Simulation summary

Compound, Space group, System, Theory, Remark, Result, measured
BaAg2GaGe, I4mm, -, PBEsol, -, "C33 94.24 GPa; C44 35.41 GPa; isotropic Poisson ratio (VRH) 0.302; isotropic aggregate V_P 3.758 km/s; speed of sound (shear waves, polycrystal) 2.003 km/s; Debye temperature (elastic) 236.7 K", -
monoclinic Y4ZrSc3P4, No. 12, -, MACE-MPA-0 (machine-learned potential), -, "speed of sound (shear waves, polycrystal) 3.381 km/s; Debye temperature (elastic) 406.3 K", -
cubic Cs2TlIrCl6, No. 225, -, PBEsol, -, average volume per atom 29.5 Å³ per atom, -
tetragonal Ba2ZnCd, No. 123, on the lattice of Ba2ZnIn, PBEsol, -, phonon resistivity ρ_ph perpendicular to c at T = 300 K 25.70 μΩ cm; phonon-limited resistivity along the c axis at 300 K 25.42 μΩ cm; electron-phonon coupling parameter 0.487; mean free path of electrons at 300 K 5.909 nm, -
hexagonal SrPdSb, No. 187, +3% uniaxial strain along [1-100], r2SCAN, -, lowest optical-branch frequency at the BZ center (negative for an imaginary mode) 89.82 cm⁻¹, -
monoclinic PoTeSe4, No. 10, -, BEEF-vdW, without LO-TO splitting, highest optical phonon frequency at Γ 199 cm⁻¹, -
A-type Y2O3, P-3m1, +2.25% uniaxial strain along [1-100], M06-SX, -, computed E_g (direct) 6.302 eV, unstrained Y2O3 (Ia-3): band gap 5.8 eV
FeO, Cmc21, on the lattice of CoO, HSE06, -, net spin moment 0.00 μB per atom, -
Y3LiAl2, P4/mmm, on the lattice of Sc3LiAl2, r2SCAN, -, average distance from each atom to its closest neighbor 2.948 Å; first-shell ⟨d⟩ at the Y site 3.087 Å, -
hexagonal NbW4TiC6, No. 187, -, HSE06, doubtful: it includes the strain energy of another functional's geometry, ΔE_f -0.21 eV per atom, -
monoclinic Au2GeSe3, No. 9, -, PBEsol, without LO-TO splitting, highest optical phonon frequency at Γ 274 cm⁻¹, -
monoclinic Ge4Se3S, No. 8, -, PBEsol, doubtful, reciprocal of the direction-averaged inverse hole effective mass 0.727 m_0, -
trigonal HfVW, No. 156, on the lattice of TiVW, r2SCAN, -, average distance from each atom to its closest neighbor 2.656 Å; average nearest-neighbor distance at the 14-coordinate Hf site 2.874 Å, -
La4Ni3PtSi4, C2, -, PBEsol, -, average volume per atom 20.2 Å³ per atom, -
monoclinic Na2HOBr, No. 11, -, r2SCAN+D3(BJ), -, ΔE_f -1.68 eV per atom, -
scheelite-type CaMoO4, No. 88, -1.5% uniaxial strain along [110], r2SCAN, -, average volume per atom 12.9 Å³ per atom, "unstrained CaMoO4 (I41/a): volume 12.99 Å³/atom (298 K, diffraction)"
Sr3Al2O6, I4/mmm, -, mTASK, -, reciprocal of the direction-averaged inverse hole effective mass 1.062 m_0, -
tetragonal Mn2W, No. 139, -, r2SCAN, -, calculated density 11.50 g/cm3; average distance from each atom to its closest neighbor 2.619 Å; mean nearest-neighbour (NN) distance of tungsten for a coordination number of 14 2.811 Å, -
HfSiO4, I41/amd, -, r2SCAN, -, VRH shear modulus G 117.8 GPa; Young's modulus E in the Hill approximation 304.2 GPa; C11 460.8 GPa; C12 74.10 GPa; C13 158.6 GPa; C33 506.4 GPa, "Young's modulus 297 GPa (powder, nanoindentation)"
TaIrPtAl, R3m, -, N12, doubtful: it relaxed to a cell whose proportions differ from the given one's by over 8%, mean density of states in a window of roughly ±0.4 eV centred on E_F 0.570 states/eV per atom, -
Cs2Na3LiAsP, Pm, -, HSE06, -, highest zone-center phonon frequency of the computed cell 303.7 cm⁻¹; alloy formation enthalpy from the Pm parent compounds Cs2Na3LiAs2 and Cs2Na3LiP2 2.790 meV/atom, -
orthorhombic BaCa2O3, No. 71, -, HLE17, doubtful, reciprocal of the direction-averaged inverse hole effective mass 1.044 m_0, -
BeHg4SSe4, R3m, -, PBEsol, without LO-TO splitting, highest optical phonon frequency at Γ 515 cm⁻¹, -
PtS2, R-3m, -3.6% biaxial strain in the (0001) plane, GW (G0W0 from PBE), -, computed band-gap energy 1.38 eV, unstrained PtS2 (P-3m1): band gap 0.95 eV
AgGaP2Se2S4, P1, -, r2SCAN+D3(BJ), doubtful, reciprocal of the direction-averaged inverse hole effective mass 0.802 m_0, -
ScRhCuSi, F-43m, -, PBEsol, -, compression modulus 165 GPa, -
rhombohedral TiNb2Si2C5, No. 160, -, r2SCAN+SOC, -, ΔE_f -0.07 eV per atom, -
trigonal Tl3ClBr2, No. 164, -, PBEsol+SOC, doubtful, reciprocal of the direction-averaged inverse hole effective mass 0.342 m_0, -
hexagonal RbLaO2, No. 194, on the lattice of KLaO2, r2SCAN, -, static ε_r 15.5, -
tetragonal Cs4OBrI, No. 107, -, MGGAC, -, CBM effective mass 0.45 m_0, -
orthorhombic B2S3, No. 36, +0.5% uniaxial strain along [100], r2SCAN, -, static ε_r 7.9, -
cubic Cu3N, No. 221, +1.5% uniaxial strain along [111], CAM-B3LYP, -, computed band-gap energy 3.65 eV, unstrained Cu3N (Pm-3m): band gap 1.75 eV